Simulation summary

crystal	space group	system	theory	remark	result	observed
CrSe2	Pa-3	-	DFT (r2SCAN)	-	average DOS within approximately ±0.4 eV of the Fermi level 0.368 states/eV per atom; spin polarisation near the Fermi level 34.08 %; maximum local spin moment 2.846 Bohr magnetons	-
Sr2CaSnTe2Se2	P2/m	+2.4% [001]/[010] shear strain	N12	-	calculated Eg^dir 1.700 eV	-
Sc2GaN3	C2/c	-	evGW0@r2SCAN	-	calculated Eg^dir 2.640 eV	-
TaMn3Ge2C2	P3m1	-	hybrid DFT (HSE06)	doubtful	V/N 13.3 A^3/atom	-
MnAlSi	Pnma	-	DFT (r2SCAN)	-	length of lattice vector a 6.014 Å; unit cell dimension b 3.022 Å; lattice constant c 7.819 Å; theoretical density 5.141 g cm⁻³; average nearest-neighbor distance ⟨dNN⟩ 2.435 Å	-
WSCl4	P-1	at 1 GPa	MVS	-	calculated band gap 2.17 eV	-
Ta2Si	I4/mcm	uniaxial [100] strain of +1.2%	DFT (PBEsol)	-	average DOS within approximately ±0.2 eV of the Fermi level 0.559 states/eV per atom; strain energy 1.573 meV atom⁻¹; uniaxial stress (tension positive) 2.805 GPa	-
NbW3S2Se6	P3m1	-	HSE06+D3(BJ)	-	V/N 18.7 A^3/atom	-
Ba2N2Cl	C2/c	-	r2SCAN+D3(BJ)-ATM	-	average DOS within approximately ±0.4 eV of the Fermi level 0.395 states/eV per atom	-
LaLuNb2O8	Cm	-	r2SCAN+D3(BJ)-ATM	doubtful	electron effective mass m* 1.45 m_e	-
Ba2Ta2O7	Imma	-	DFT (r2SCAN)	without LO-TO splitting	highest-frequency Γ mode without LO–TO splitting 847 cm⁻¹	-
Li2MgSiSe4	I-4	-	DFT (r2SCAN)	-	V/N 23.8 A^3/atom	-
ZrTiSe2Te2	P3m1	uniaxial [11-20] strain of -0.5%	r2SCAN+rVV10	-	average DOS within approximately ±0.2 eV of the Fermi level 0.280 states/eV per atom	-
MnPt2Ga	Fm-3m	-	DFT (PBEsol)	-	lowest zone-center optical phonon frequency (negative if imaginary) 76.35 cm⁻¹	-
tetragonal LaVO4	I4_1/amd	-	CHGNet 0.3.0 (machine-learned potential)	-	V/N 15.6 A^3/atom	LaVO4 (P21/c): volume = 13.90 Å³/atom (293 K, diffraction)
CsBaCO3F	P-6m2	-	r2SCAN+D4	without LO-TO splitting	highest-frequency Γ mode without LO–TO splitting 1419 cm⁻¹	-